* ordered InSb0.25As0.75 (Cm): optB88-vdW mean atomic volume 31.7 Å3/atom
* Ge2SnN4 (Pm): GGA-PBEsol ΔH_f -0.01 eV per atom
* GePbCSn (P3m1), (11-20) surface, film 8.1 angstroms in thickness: GGA-PBEsol conduction band minimum below the vacuum level 4.14 eV
* zinc-blende GaAs (F-43m), (110) surface, 16.3 Å film: GGA-PBE mean nearest-neighbour distance 2.486 Å, film thickness (nucleus to nucleus) 14.76 Å, smallest interatomic separation 2.466 Å
* La8O4Se7S (P1): PBE+D3(BJ) (remark: doubtful: it includes the strain energy of another functional's geometry) ΔH_f -2.69 eV per atom
* ordered Ge0.125Si0.875 (Pm): PW91 (remark: doubtful: it includes the strain energy of another functional's geometry) ΔH_f 0.01 eV per atom
* TiS3 (P2_1/m): HSE computed widest gap in the density of states around E_F 1.066 eV, computed energy separation between the highest filled and lowest empty states 1.066 eV; vs experiment: optical gap 1.07 eV (at an unstated temperature, from the photocurrent's spectrum, on interconnected ribbons)
* B6C3Se2S, two-dimensional structure: DFT-LDA computed E_gap 0.86 eV